Calculated properties

formula; space group; theory; result; measured
monoclinic cesium lanthanum double tungstate (CsLaW2O8); C2/c; DFT-r2SCAN; "nearest neighbours (W–O) 1.77 Å; nearest neighbours (La–O) 2.45 Å; nearest neighbours (Cs–O) 3.02 Å"; -
monoclinic Pb3Se2Cl2; C2/m; r²SCAN+rVV10; theoretical least direct gap with spin-orbit coupling 1.05 eV; -
Ba5PdAg2; C2/c; DFT-r2SCAN; "elastic constant (C11) 18.9 GPa; elastic constant (C12) 12.2 GPa; elastic constant (C13) 11.0 GPa; elastic constant (C22) 25.7 GPa; elastic constant (C23) 15.6 GPa; elastic constant (C33) 32.6 GPa"; -
Cu3V2O9(O2); C2/m; DFT-r2SCAN; "other spins edge below the valence band top 0.00 eV; other spins edge above the conduction band bottom 0.01 eV"; -
monoclinic VSiO3; C2/c; r²SCAN+U; "shear modulus 79.3 GPa; Young's modulus 202 GPa; Poisson ratio 0.27; density 4.01 g/cm³; hydrostatic bulk modulus 145 GPa; universal anisotropy index 0.30"; -
rhombohedral dialuminum trisulfide (Al2S3); R-3c; DFT-r2SCAN; "quadrupole coupling size (S) 7.24 MHz; highest NQR line (S) 3.77 MHz"; -
hexagonal ZnGa15; P-6m2; DFT-r2SCAN; states at the Fermi level 0.38 per eV per atom; -
orthorhombic YMgPt; Pnma; DFT-r2SCAN; states at the Fermi level 0.49 per eV per atom; -
hexagonal LaCoNiH6; P-6m2; DFT-r2SCAN; "nearest neighbours (Co–H) 1.64 Å; nearest neighbours (Ni–H) 1.65 Å; nearest neighbours (La–H) 2.52 Å"; -
ErNi4P2; P42/mnm; DFT-r2SCAN; "colour CIELAB (L*) 75; colour CIELAB (a*) 2; colour CIELAB (b*) 8; colour CIELAB (C*) 8"; -
rhombohedral RuIrF6; R-3; DFT-r2SCAN; site moments (Ru) 0.62 μB; -
hexagonal SrIrAl9; P6_3/mmc; DFT-r2SCAN; "reflectance (450 nm) 64 %; reflectance (550 nm) 62 %; reflectance (633 nm) 62 %; reflectance (650 nm) 62 %"; -
rhombohedral Zr2BCl2; R-3m; r²SCAN+rVV10; states at the Fermi level 0.23 per eV per atom; -
tetragonal YTiIr2Al; I-4m2; DFT-r2SCAN; "unscreened plasma energy of free electrons 3.69 eV; least unscreened plasma energy over polarisations 3.31 eV; lowest plasmon 15.12 eV; sunlight absorbed by an opaque piece 45 %; daylight through a 10 nm film 24 %; width of hyperbolic range 0.00 eV"; -
Ba3WN3; P63/m; r²SCAN+rVV10; "field gradient Vzz (Ba) 7.41 ×10²¹ V/m²; field gradient's asymmetry (Ba) 0.26; quadrupole coupling size (Ba) 42.3 MHz; highest NQR line (Ba) 21.4 MHz; field gradient Vzz (W) 77.7 ×10²¹ V/m²; field gradient's asymmetry (W) 0.00"; -
rhombohedral silver chromium diselenide (AgCrSe2); R-3m; DFT-r2SCAN; volume 22.8 Å³ per atom; AgCrSe2 (R3m): volume 20.74 Å³/atom (300 K, diffraction)